We ran r²SCAN+D4 on C2H2O4 (P21/c) and found that its formation energy is -1.1 eV/atom. As measured, it has a formation enthalpy of -827.5 kJ/mol (powder, 298.15 K, solution calorimetry). We ran HSE06 on Hf(BO3)F (Pmma) and found that its volume is 13 Å³/atom. When Cs2BrCl5 (R-3m, no. 166) is calculated with HSE06, the calculated band gap is 3.9 eV. When CaSnF6 (R-3, no. 148) is calculated with r²SCAN, the electronic permittivity is 1.92, the lowest optical vibration at Γ is 71 cm⁻¹ and the highest vibration at Γ, with the longitudinal shift is 637 cm⁻¹. We ran r²SCAN on Th2Co2Sn (Cmmm, no. 65) and found that its largest atomic moment is 1.28 μB, its magnetisation is 0.00 T, its size of the spin polarisation at Fermi level is 0.0 % and its lead of parallel spins over the best other order is -13.2 meV per magnetic atom. We ran r²SCAN+rVV10 on CuGaI4 (I-4, no. 82) and found that its volume is 35 Å³/atom. As measured, it has a volume of 35.91 Å³/atom (diffraction). We ran r²SCAN+rVV10 on KAlO2 (Ima2, no. 46) (remark: without LO-TO splitting) and found that its highest zone-center phonon is 909 cm-1. When LuGa2 (Imma, no. 74) is calculated with r²SCAN, the magnetic moment is 0.0 μB/atom. We ran Boltzmann equation in PET-MAD, on a structure that the potential relaxed and DFT didn't on CuGaGe2P4 (I-4, no. 82) (temperature: 300) and found that its share of the lattice thermal conductivity that is tunnelling between modes at 300 K by the Boltzmann equation in a learned potential is 0.0 %, its share of the heat-carrying phonons' scattering that is by four-phonon collisions at 300 K by the Boltzmann equation in a learned potential is 13 % and its free path beyond which half of the heat is carried at 300 K by the Boltzmann equation in a learned potential is 326.8 nm. We ran r²SCAN+U+rVV10 on Cs2PbVBr6 (Fm-3m, no. 225) and found that its magnetic moment is 0.0 μB/atom. We ran r²SCAN on Cs2Nb3ReO12 (R3, no. 146) and found that its density is 5.33 g/cm³, its energy above competing phases is 16 meV/atom and its cohesive energy is 6.04 eV/atom. We ran AMSET (r²SCAN's bands fitted to HSE06's, with spin-orbit coupling) on Cd4ZnTe5 (I-4, no. 82) (temperature: 300, bands: hse06, carriers: electrons, doping: 19) and found that its mobility of electrons at 300 K by AMSET is 609 cm²/(V s), its mobility of electrons at 300 K by AMSET along the second-best axis is 607 cm²/(V s), its share of polar phonons in the pure crystal's scattering of electrons at 300 K is 97 %, its rate at which polar phonons scatter electrons in the pure crystal at 300 K is 26.1 per ps, its mobility with 10¹⁹ electrons per cm³ at 300 K by AMSET is 581 cm²/(V s) and its conductivity with 10¹⁹ electrons per cm³ at 300 K by AMSET is 931 S/cm. In the lab, Cd0.8Zn0.2Te (alloy, F-43m) shows an electron mobility of 1350 cm²/(V s) (single crystal, 298 K, drift mobility, undoped, high-pressure Bridgman, time of flight).